compound & symmetry & case & method & calculated band gap E$_{g}$ [eV] & lab value \\
\hline
ScNbRuIn & P4mm & +1.6% uniaxial strain along [100] & HSE06 hybrid DFT & 0.00 & - \\
zinc-blende CdSe & F-43m & +1.6% biaxial strain in the (110) plane & SCAN & 0.82 & unstrained CdSe (sphalerite, F-43m): band gap 1.7 eV (300 K, direct) \\
Ag2In2GaSn3 & C222 & - & DFT-LDA & 0.00 & - \\
rock-salt thallium monochloride & Fm$\bar{3}$m & - & HSE06 hybrid DFT & 3.33 & TlCl (CsCl structure, Pm-3m): band gap 3.25 eV (4.2 K, indirect, X6+ to R6-) \\
Co$_{5}$Ga & Cmmm & FM ordering & MS0 & 0.00 & - \\
C$_{8}$H$_{6}$N$_{2}$O$_{2}$Se$_{4}$ & P$\bar{1}$ & at the lattice parameters of C$_{8}$H$_{6}$N$_{2}$O$_{2}$S$_{4}$ & r2SCAN+D3(BJ) & 0.68 & - \\
MgTiZnGa & Pmmm & - & HSE06 hybrid DFT & 0.00 & - \\
LaTaN$_{2}$O & Fmmm & +0.5% biaxial strain parallel to (100) & HSE06 hybrid DFT & 1.63 & unstrained LaTaN2O (C2/m): band gap 1.99 eV (powder, diffuse reflectance) \\